Computed values

Crystal; Symmetry; Case; experiment; Functional; Remark; Result
ScNi2Ag; P4/mmm, #123; Hf_{Sc} defect, 1 in every 8 substituted; -; SevenNet-0 (machine-learned potential); -; substitution energy 0.01 eV
L12 YbAl3; -; (3 1 1) surface, film 7.6 angstroms in thickness; bulk YbAl3 (Pm-3m): band gap = 0 eV (a metal, no gap); r²SCAN+D3(BJ)+SOC; -; calculated band gap 0.00 eV
WPd3Cu2; P4/mmm, #123; Ti_{W} defect, 1 in every 4 substituted; -; LDA; -; density of states within about 0.4 eV of the Fermi level 0.672 states/eV per atom
Nb6WRh; I4/mmm, #139; V_{Nb}^{×} defect (8-fold site), relative to the pure elements, supercell of 32 atoms; -; BEEF-vdW; doubtful: it includes the strain energy of another functional's geometry; formation energy 3.13 eV
LaBiTe; Pnma, #62; (1 0 0) surface, film 4.0 angstroms in thickness; -; r2SCAN; -; calculated band gap 0.00 eV
In6AlGaSb8; Amm2, #38; -; -; MS2; doubtful: it includes the strain energy of another functional's geometry; energy of mixing from In3GaSb4 and In3AlSb4 in the I-42m structure 0.297 meV/atom
LaZn5Ga2; Immm, #71; -; -; r2SCAN; -; "lattice constant a 4.101 Å; lattice constant b 7.105 Å; lattice constant c 9.787 Å"
La2FeAlO6; I4/m; (100) surface, 10.8 Å film; -; PBEsol; "not the ground state; doubtful: the result may have an error that comes from the set-up or the analysis"; largest spin moment on one atom 3.847 μB
Cu3SbSe4; Pmn21, #31; V_{Se}^{×} defect (site 2 of 3), calculated in a cell of 32 atoms; -; PBEsol; -; density of states within about 0.4 eV of the Fermi level 0.388 states/eV per atom
ordered In0.5Ga0.5Sb; Pmc21, #26; (1 1 0) surface, film 11.6 angstroms in thickness; -; SCAN+rVV10; -; ionization potential 4.62 eV
Co5PdNi6; Cmmm, #65; (0 1 0) surface, film 15.7 angstroms in thickness; -; PBEsol; doubtful; spin polarisation near the Fermi level -79.35 %
Mg4Zn3O7; Imm2, #44; N_{O} defect (site 4 of 7), N doping level: 14.3%; -; vdW-DF2; doubtful; "net spin moment of the cell 0.333 μB; largest spin moment on one atom 0.182 μB"
LaO; I-43m, #217; -; -; r2SCAN; -; volume 26.1 Å³/atom
Hf2Ge; I4/mcm, #140; -; -; SevenNet-l3i5 (machine-learned potential); -; formation energy -0.66 eV/atom
In2Al3PAs4; Cm, #8; (0 1 0) surface, film 6.1 angstroms in thickness; -; HSE06; -; calculated band gap 1.04 eV
L10 VPt; -; (1 0 1) surface, film 11.0 angstroms in thickness; -; LDA; -; work function 5.13 eV
SrZnGa2Sn; Imm2, #44; (1 0 0) surface, film 6.7 angstroms in thickness; -; rMS-RPBEl; doubtful; density of states within about 0.2 eV of the Fermi level 0.489 states/eV per atom
Pt4NiGa; Cmmm; -; -; PET-OMat-S (machine-learned potential); -; formation energy -0.33 eV/atom
VMo2; I4/mmm, #139; (0 0 1) surface, film 13.8 angstroms in thickness; -; rev-vdW-DF2; doubtful: it includes the strain energy of another functional's geometry; surface energy 3.78 J/m2
Ba3Mg2Cu2Sb4; P-3m1, #164; Bi_{Sb} defect (4-fold site), 1 in every 16 substituted; -; PBEsol; -; substitution energy 0.41 eV
monoclinic wolframite-type CuWO4; P2/c; (010) surface, 16.6 Å film; -; HSEsol; "not the ground state; doubtful: it includes the strain energy of another functional's geometry"; surface energy 1.07 J/m2
La2Pt4ZnGa3; P-4m2, #115; V_{Pt}^{×} defect (site 3 of 3), relative to the pure elements, supercell of 30 atoms; -; r2SCAN; -; formation energy 2.40 eV
Au2SnBi; Pmmn, #59; (1 0 0) surface, film 6.6 angstroms in thickness; -; PBEsol; -; surface energy 0.71 J/m2
FePd3; R-3m, #166; -; -; r2SCAN; -; "lattice constant a 2.756 Å; lattice constant c 26.25 Å; density 10.82 g/cm³; mean distance to the nearest neighbour 2.638 Å; shortest distance between two atoms 2.598 Å"
MgMn2O8; -; ultrathin sheet; -; r2SCAN; -; ionization potential 8.74 eV
MnSnSe4; -; V_{Se}^{×} defect (next to 1 Mn and 2 Sn) in a sheet, calculated in a cell of 36 atoms; -; PBEsol; -; "height between the outermost atoms 3.229 Å; mean outward shift of the defect site's first shell of neighbours 0.206 Å; largest shift of a host atom 0.293 Å"
TaPtS2Se2; P3m1, #156; V_{Ta}^{×} defect, relative to the pure elements, supercell of 24 atoms; -; r²SCAN+rVV10; -; formation energy 3.51 eV
GdZnAsO; P4/nmm, #129; (1 0 0) surface, film 7.9 angstroms in thickness; -; PBEsol; -; "mean distance to the nearest neighbour 2.305 Å; distance between the film's outermost nuclei 6.097 Å; shortest distance between two atoms 2.118 Å"
Sc5Si2Sb; Fmmm, #69; Nb_{Sc} defect (9-fold site), 1 in every 20 substituted; -; HSE06; -; density of states within about 0.4 eV of the Fermi level 0.760 states/eV per atom
La2PdAs; Cmcm, #63; (0 0 1) surface, film 8.7 angstroms in thickness; -; HSE06; -; density of states within about 0.2 eV of the Fermi level 0.670 states/eV per atom
ilmenite-type MgSiO3; -; Br_{O} defect, Br doping level: 16.7%; -; WC; -; "net spin moment of the cell 1 μB; largest spin moment on one atom 0.569 μB"
RbK2Cl3; Immm, #71; (0 1 0) surface, film 6.4 angstroms in thickness; -; r2SCAN; -; calculated smallest direct gap 5.618 eV